DFT results

| Formula | Space group | Method | Remark | Result | experiment |
|---|---|---|---|---|---|
| La3Al | Pm-3m, #221 | GGA-PBEsol | doubtful | electron-phonon coupling strength λ 1.782; mean free path l_e of conduction electrons at 300 K 1.349 nm | electron–phonon coupling constant = 0.88 (single crystal, by McMillan's formula, McMillan equation) |
| Fr2WOCl5 | I4mm | HSE | - | lowest q = 0 optical phonon frequency ν_opt (minus sign if imaginary) 21.04 cm⁻¹ | - |